LiFeSn2O6 [R3] by DFT-HSE06 (remark: not the ground state) → calculated band gap 3.68 eV
chalcopyrite CuGaSe₂ [#122], +2.25% (110) biaxial strain by DFT-HSE06 → calculated band gap 1.24 eV; vs observed: unstrained CuGaSe2 (chalcopyrite, I-42d): band gap 1.68 eV
Ca₂Ga₃Ge [#8] by r2SCAN-L → calculated band gap 0.00 eV
N [C2/c], +2% uniaxial strain along [001], other dimensions held by HSE06+D3(BJ) → calculated band gap 9.59 eV; vs observed: N2 (Pa-3): optical gap 8.5 eV (film, 6 K, VUV absorption)
BaAu₂P₄ [#70], +2% (010) biaxial strain by HISS → calculated band gap 0.85 eV
Cu₂SiS₃ [#36], +2% strain along the [100] axis, no transverse cell relaxation by DFT-HSE06 → calculated band gap 2.54 eV; vs observed: unstrained Cu2SiS3 (phase not stated): band gap 2.56 eV
AuPS₂ [#6], +2% (100) biaxial strain by DD-r2SCANH → calculated band gap 1.67 eV
MgHg₆Se₅Te₂ [#160], -1.6% (0001) biaxial strain by DFT-PBEsol → calculated band gap 0.00 eV
Zn₃TaVO₈ [#36] by DD-RSH-CAM+SOC → calculated band gap 6.55 eV
RbKBaSrI₆ [#146] by DFT-HSE06 → calculated band gap 5.05 eV
Li₂MgBr₄ [#65] by DD-RSH-CAM → calculated band gap 7.29 eV
Sn₃Si₂ [#44], under uniaxial strain of -0.5% in the [010] direction by rMS-RPBEl → calculated band gap 0.00 eV
K₂HgSiSe₄ [#121], under uniaxial strain of +1.2% in the [001] direction by M11 → calculated band gap 6.93 eV
GaAl₃N₄ [#12], under 8 GPa pressure by GLLB-SC → calculated band gap 5.67 eV; vs observed: Al0.75Ga0.25N (alloy, wurtzite, P63mc): band gap 5.25 eV (film, 300 K, deep-UV photoluminescence)
Ti₄IrAg [#123], under 8 GPa pressure by PBEsol+SOC → calculated band gap 0.00 eV
Ba₄SnSiS₈ [#6] by HISS → calculated band gap 3.97 eV
Zr₂Pt₂Se₇Te [#156], under uniaxial strain of +1% in the [11̄00] direction by r2SCAN+rVV10 → calculated band gap 0.00 eV
KNa₂BiBr₆ [#146] by TASK → calculated band gap 4.89 eV
Zr₂Zn₂GaSn [#187], with the lattice vectors of Zr₂Zn₂GaAl by DFT-HSE06 → calculated band gap 0.00 eV
ScCu3Ga2O6 [P-3m1] by DFT-HSE06 → calculated band gap 2.49 eV
Cd₃ZnSTe₃ [#160] by DFT (LDA) → calculated band gap 0.20 eV
WRuCu₂ [#119] by HSE12s → calculated band gap 0.00 eV
wurtzite InAs, under uniaxial strain of -0.8% in the [0001] direction by DFT-PBEsol → calculated band gap 0.00 eV; vs observed: InAs (wurtzite, P63mc): band gap 0.44 eV (nanostructure, 300 K, polarized photocurrent spectroscopy)
CaZnO₂ [#166] by DFT (LDA) → calculated band gap 2.24 eV
Au₂MnGeSe₄ [#121] by SCAN → calculated band gap 0.00 eV
Zr₃B₄ [#71], with the lattice vectors of Ti₃B₄ by DFT (LDA) → calculated band gap 0.00 eV
LaAu₅F₈ [#119] by DFT-HSE06 → calculated band gap 1.66 eV
MgCo2In [Fm-3m] by PBEsol+SOC → calculated band gap 0.00 eV
VAg [#129], with the lattice vectors of TiAg by HISS → calculated band gap 0.00 eV
TlCdBiCl₆ [#149] by DD-r2SCANH → calculated band gap 5.64 eV
Ni3Sn [P63/mmc], -1.2% uniaxial strain along [1-100] by vdW-DF-cx → calculated band gap 0.00 eV; vs observed: unstrained Ni3Sn (P63/mmc): band gap 0 eV (a metal, no gap)
Ca2PbI6 [C2/m] by MS1 → calculated band gap 3.24 eV